Ag2AcBS4 (space group I-42m) was studied in DD-RSH-CAM with spin-orbit coupling, where its calculated band-gap energy equals 1.85 eV.
Mn2O(PO4) (space group C2/c) was studied in r²SCAN+rVV10, where its calculated band-gap energy equals 0.43 eV.
Within DFT (r2SCAN), TlBaLaCuO5 (space group P4mm) is found to have a calculated band-gap energy of 0.62 eV.
KAu3S2 (space group P-3m1) was studied in HSEsol, where its calculated band-gap energy equals 2.06 eV.
Cs2GeSi (space group P-42m) was studied in hybrid DFT (HSE06), where its calculated band-gap energy equals 0.72 eV.
CsKCdO2 (space group P21/c) was studied in DD-r²SCANH with spin-orbit coupling, where its calculated band-gap energy equals 4.07 eV.
CaLu2Se4 (space group C2/m) was studied in HSEsol, where its calculated band-gap energy equals 2.36 eV.
La2NiCrO6 (space group P21/c) was studied in DFT (r2SCAN), where its calculated band-gap energy equals 0.31 eV.
CsHg5Cl11 (space group C2/m) was studied in hybrid DFT (HSE06), where its calculated band-gap energy equals 3.93 eV.
Within DFT (r2SCAN), CsTi4Sb12 (space group Im-3) is found to have a calculated band-gap energy of 0.00 eV.
Within hybrid DFT (HSE06), In2SnTe2 (space group R-3m) is found to have a calculated band-gap energy of 0.00 eV.
ScNbPd2Sn2 (space group I-42d) was studied in hybrid DFT (HSE06), where its calculated band-gap energy equals 0.89 eV.
Y2CuSe3Br (space group P3m1) was studied in r²SCAN+rVV10, where its calculated band-gap energy equals 0.72 eV.
Within hybrid DFT (HSE06), Sr2Sb2O2S3 (space group C2) is found to have a calculated band-gap energy of 2.13 eV. Measurements on Sr2Sb2O2S3 (P21/c) find a band gap of 2.44 eV (powder, diffuse reflectance).
Within hybrid DFT (HSE06), tolovkite (IrSbS) (space group P213) is found to have a calculated band-gap energy of 2.21 eV.
K3PrS3 (space group R3c) was studied in DFT (r2SCAN) (remark: 4f levels left out), where its calculated band-gap energy equals 2.61 eV.
Al2(BO3)F3 (space group R32) was studied in DFT (r2SCAN), where its calculated band-gap energy equals 5.74 eV.
SbAsTe3 (space group R3m) was studied in hybrid DFT (HSE06), where its calculated band-gap energy equals 0.51 eV.
Ba2BiSbO6 (space group R-3) was studied in hybrid DFT (HSE06), where its calculated band-gap energy equals 2.89 eV.
Within hybrid DFT (HSE06), Ba4Zr5O8N4 (space group I4/mmm) is found to have a calculated band-gap energy of 2.24 eV.
Within hybrid DFT (HSE06), LiMn4AlAs4 (space group I-42m) is found to have a calculated band-gap energy of 1.46 eV.
Within hybrid DFT (HSE06), bismuth selenobromide (space group Pnma) is found to have a calculated band-gap energy of 2.33 eV. Measurements on BiSeBr (Pnma) find an optical gap of 1.54 eV (light polarised E perpendicular to c).
Fr2TlScCl6 (space group P21) was studied in HSEsol, where its calculated band-gap energy equals 5.13 eV.
Within r²SCAN+rVV10, Tl2HgTe4 (space group I-42d) (non-spin-polarized) is found to have a calculated band-gap energy of 0.00 eV.
LuCuSbF (space group P4/nmm) was studied in hybrid DFT (HSE06), where its calculated band-gap energy equals 0.31 eV.
VFe4Al8 (space group I4/mmm) was studied in DFT (r2SCAN), where its calculated band-gap energy equals 0.00 eV.
KLiSe (space group Pnma) was studied in hybrid DFT (HSE06), where its calculated band-gap energy equals 3.36 eV.
Within hybrid DFT (HSE06), Zr2SBr2 (space group R3m) is found to have a calculated band-gap energy of 0.00 eV.
Within hybrid DFT (HSE06), Cs2AuSb (space group Cmcm) is found to have a calculated band-gap energy of 1.71 eV.
Within DFT (r2SCAN), Li7Ti10Ni10Al11 (space group P-4m2) is found to have a calculated band-gap energy of 0.00 eV.
Within hybrid DFT (HSE06), argutite (germania) is found to have a calculated band-gap energy of 3.82 eV. Measurements on GeO2 (P42/mnm) find a band gap of 4.68 eV (rutile).
Within DFT (r2SCAN), CaMoO3 (space group Imma) is found to have a calculated band-gap energy of 0.00 eV.